First-principles data

Compound & Symmetry & System & Functional & Remark & Result & experiment \\
\hline
CdNbAu2 & #123 & - & GGA-PBEsol & without LO-TO splitting & highest phonon wavenumber at q = 0 (without LO–TO splitting) 191 cm-1 & - \\
SrPdPt2O6 & #65 & +4.5% equibiaxial strain in (100) & r²SCAN & - & theoretical energy band gap 0.00 eV & - \\
Pd2B & #12 & - & r²SCAN & - & mean radius of the first coordination shell around the palladium site 2.631 angstrom & - \\
ordered Ge0.5Si0.5C & #160 & - & PBEsol0 & - & theoretical min. direct gap 3.568 eV & - \\
Mg2HgZn2O5 & R3m & - & r2SCAN+D3(BJ) & - & theoretical min. direct gap 0.307 eV & - \\
Sc4Al3N7 & R-3m & - & PET-OMat-S (machine-learned potential) & - & min. optical phonon freq. at Γ (imag. as negative) 103.7 cm-1; directionally averaged lattice thermal conductivity κL at 300 K 11.66 W/m·K; κph(300 K) perpendicular to the c axis 12.67 W/m·K; κL along the c axis at 300 K 9.649 W/m·K; directionally averaged lattice thermal conductivity at 300 K without isotope scattering 11.66 W/m·K & - \\
zirconium monosilicide & #225 & - & DFT-LDA & - & near-Fermi-level density of states (DOS, window half-width ≈ 0.2 eV) 0.256 states/eV per atom; average band velocity magnitude at EF 4.392 10⁵ m/s; direction-averaged ωp 2.568 eV; ⟨ρλ⟩ (orientational average) 36.74 10⁻¹⁶ Ω m² & - \\
ordered Rb0.5Cs0.25K0.25AgS & #12 & +1% equibiaxial strain in (100) & GGA-PBEsol & - & volume 26.6 Å3/atom & - \\
TaRu5Al4 & P4/mmm & - & WC & - & near-Fermi-level density of states (DOS, window half-width ≈ 0.2 eV) 0.589 states/eV per atom & - \\
Li2MgZnAs2 & P-4m2 & - & AFQMC & - & cohesive energy of the solid 2.753 eV/atom & - \\
Ni4AgSb & #12 & - & SOGGA & - & E_form -0.01 eV/atom & - \\
In2Al3AsBi4 & #160 & - & r2SCAN+SOC & - & near-Fermi-level density of states (DOS, window half-width ≈ 0.2 eV) 0.070 states/eV per atom & - \\
MgNiCuSn & #216 & - & BEEF-vdW & - & volume 15.7 Å3/atom & - \\
YPb2SbO6 & C2/m & +4.5% shear strain between [001] and [010] & HSE & - & theoretical min. direct gap 3.520 eV; strain energy per atom 6.145 meV atom⁻¹; shear stress component 3.073 GPa & - \\
Pb3MgS3Se & R3m & - & GGA-PBEsol & - & elastic stiffness coefficient c33 95.53 GPa; elastic stiffness coefficient c44 45.32 GPa; polycrystalline Poisson's ratio ν (Hill average) 0.288; longitudinal sound velocity vl (polycrystalline) 3.819 km s⁻¹; transverse elastic wave velocity in the polycrystal 2.085 km s⁻¹; θD from the mean sound velocity 239.1 K & - \\
MgZrCu & P4/nmm & - & PET-OMat-S (machine-learned potential) & - & min. optical phonon freq. at Γ (imag. as negative) 91.42 cm-1 & - \\
Zr2MoRu & Fm-3m & - & PET-OMAD-S (machine-learned potential) & - & G_Hill 42.46 GPa; Young's modulus E in the Hill approximation 116.8 GPa; elastic stiffness coefficient c11 248.3 GPa; elastic stiffness coefficient c12 111.4 GPa; elastic stiffness coefficient c44 30.53 GPa; polycrystalline Poisson's ratio ν (Hill average) 0.376 & - \\
magnesium orthogermanate & #36 & - & r2SCAN+D3(BJ) & - & direction-averaged optical dielectric constant 3.392; orientationally averaged refractive index in the long-wavelength limit 1.842 & Mg2GeO4 (Fd-3m): refractive index 1.769 (powder, at 589 nm, grain immersion in white light) \\
PtPd2In & #123 & - & GGA-PBEsol & - & bulk modulus B 191 GPa & - \\
CsLi2CeCl6 & #148 & - & PBE0 & - & volume 32.9 Å3/atom & - \\
α-SnS & Pnma & +3% biaxial strain in the (001) plane, other dimensions held & MACE-MPA-0 (machine-learned potential) & - & min. optical phonon freq. at Γ (imag. as negative) 24.11 cm-1 & - \\
In5Al2Sb7 & #160 & - & GGA-PBEsol & without LO-TO splitting & highest phonon wavenumber at q = 0 (without LO–TO splitting) 308 cm-1 & - \\
Cs2CaCd2Se4 & #12 & -3% equibiaxial strain in (010) & HSE & - & theoretical energy band gap 2.38 eV & - \\
AlSCl & P21/m & - & HSE06+D3 & - & a-axis lattice constant 5.608 angstrom; cell parameter along the b axis 3.644 angstrom; unit cell dimension c 7.563 angstrom; theoretical density 2.030 g/cm3; nearest-neighbor distance averaged over all atoms 2.148 angstrom; conventional unit-cell parameter β 89.82 deg & AlSCl (orthorhombic): density 1.87 g/cm³ \\